Simulation summary

Q: What does PBE+D3(BJ) give for PbZnTiS4 [R3m]?
A: The density is 4.780 g/cc, the average nearest-neighbor distance ⟨dNN⟩ is 2.443 angstrom, the a-axis lattice constant is 3.619 angstrom, the cell parameter along the c axis is 41.21 angstrom and the average of the 6 shortest interatomic distances from the Ti site is 2.478 angstrom.

Q: What does LDA give for gold?
A: The elastic modulus C44 is 39.35 GPa, the Poisson's ratio (Hill) is 0.435, the polycrystalline longitudinal sound velocity is 3.430 km/s, the transverse wave speed cT in a polycrystalline solid is 1.165 km/s and the Debye temperature (elastic) is 153.8 K.
Measurements on Au (Fm-3m) find a C44 of 42 GPa (fcc), a Poisson's ratio of 0.44 (annealed), a longitudinal speed of sound of 3.24 km/s (polycrystal, 295 K), a transverse speed of sound of 1.2 km/s (approximate) and a Debye temperature of 170 K (3-layer polytype, calorimetric, Debye curve fitted where Cm = half of 3R).

Q: What does WC give for InAlN2 [R-3m]?
A: The volume is 10.4 Å³ per atom.

Q: What does PBEsol give for calcium difluoride [Pnnm]?
A: The hole effective mass (harmonic mean over directions) is 4.611 m_e.

Task: estimate the PBE result for Hf2NbMoN4 [P3m1] (biaxially strained by +1.6% in the (0001) plane).
Answer: a-axis lattice constant 3.054 angstrom, cell parameter along the c axis 11.41 angstrom, density 10.84 g/cc, average nearest-neighbor distance ⟨dNN⟩ 2.256 angstrom, smallest first-neighbour distance of hafnium 2.255 angstrom and largest Hf–ligand distance in the first coordination shell 2.292 angstrom

Q: What does MACE-MPA-0+D3(BJ) (machine-learned potential) give for Sr3HfTi2O9 [P4/mmm] (biaxially strained by -0.8% in the (110) plane)?
A: The total energy per atom referenced to zero strain is 1.839 meV per atom and the average in-plane stress (tensile positive) is -2.935 GPa.

Q: What does LDA give for MgZnO2 [P3m1]?
A: The softest optical mode frequency at q = 0 (negative if unstable) is 134.4 1/cm.

Task: estimate the LDA result for MgSnN2 [R3m] (remark: doubtful).
Answer: formation energy from the elements -0.47 eV atom⁻¹

Task: estimate the PBE result for CaCN2 [R-3m] (-2.4% uniaxial strain along [11-20]).
Answer: volume 14.7 Å³ per atom
When unstrained CaCN2 (R-3m) is measured, the volume is 14.54 Å³/atom (diffraction).

Task: estimate the LDA result for Pb2SSe [R-3m] (-1.5% strain applied along the [1-100] axis).
Answer: volume 26.0 Å³ per atom

Q: What does PET-MAD-S 1.6 (machine-learned potential) give for GaAlPSb [Pmm2]?
A: The volume is 24.5 Å³ per atom.

Task: estimate the MACE-MPA-0 (machine-learned potential) result for Pd4Au3Ag2Sn3 [P-3m1].
Answer: volume 18.2 Å³ per atom